[DFT (LDA)] Hf₂PtS₆ (space group P3̄m1, no. 164): hole effective mass mh* harmonically averaged over directions = 0.956 m_e
[TM] Ti₂NbTe₄ (space group C2/m, no. 12): total magnetic moment per atom = 0.32 μB/atom
[DFT-PBEsol] ordered Rb₀.₄Na₀.₆Br (space group C2/m, no. 12): lowest optical phonon frequency at Γ (imaginary shown as negative) = 41.99 cm-1
[TASK] Cs₂KSbF₆ (space group Fm3̄m, no. 225): median optical excitation energy = 14.51 eV
[v2-sregTM] SrFe2Se4 (space group I4/m), +2.4% biaxial strain in the (001) plane: total magnetic moment per atom = 0.68 μB/atom
[DFT-r2SCAN] Fr₄CdP₂ (space group R3̄m, no. 166): hole effective mass mh* harmonically averaged over directions = 1.098 m_e, Voigt–Reuss–Hill shear modulus = 5.53 GPa, isotropic Young's modulus in the Voigt–Reuss–Hill (VRH) scheme = 14.57 GPa, C11 = 21.98 GPa, C12 = 9.51 GPa
[vdW-DF2] Ga₅Al₂P₃Sb₄ (space group R3m, no. 160), +3% biaxial strain in the (0001) plane: volume = 29.4 A^3/atom
[GFN1-xTB (tight binding)] 6H-silicon carbide (space group P6₃mc, no. 186), +3.6% shear strain between [11-20] and [1-100]: hole effective mass mh* harmonically averaged over directions = 0.993 m_e, E(ε) − E(0) = 6.247 meV atom⁻¹, shear stress = 4.924 GPa; vs experimental value: unstrained SiC (6H, P63mc): hole mass = 1 m_e
[PET-OMat-S+D3(BJ) (machine-learned potential)] Na₂La₂SbCl₅ (space group I4/mmm, no. 139): volume = 33.4 A^3/atom
[DFT-r2SCAN] Ni₅GaAs (space group P4/mmm, no. 123): volume = 11.9 A^3/atom
[DFT-HSE06] Zr5In3 (space group Cmmm): formation energy from the elements = -0.29 eV atom⁻¹
[DFT-r2SCAN] In₂GaAl₂P₅ (space group I4̄m2, no. 119): volume = 22.4 A^3/atom
[DFT-PBEsol] Zn₃Al₂Se₆ (space group R3, no. 146): volume = 23.4 A^3/atom
[SevenNet-0 (machine-learned potential)] WSn3S7Te (space group Pm) (remark: doubtful: it includes the strain energy of another functional's geometry): formation energy from the elements = -0.35 eV atom⁻¹
[rVV10] C₁₈H₁₂N₄ (space group P1̄, no. 2): volume = 10.5 A^3/atom; vs experimental value: volume = 11.19 Å³/atom (295 K, diffraction)
[DFT-r2SCAN] UCd₂P₂O₁₀ (space group C2/m, no. 12): formation energy from the elements = -2.43 eV atom⁻¹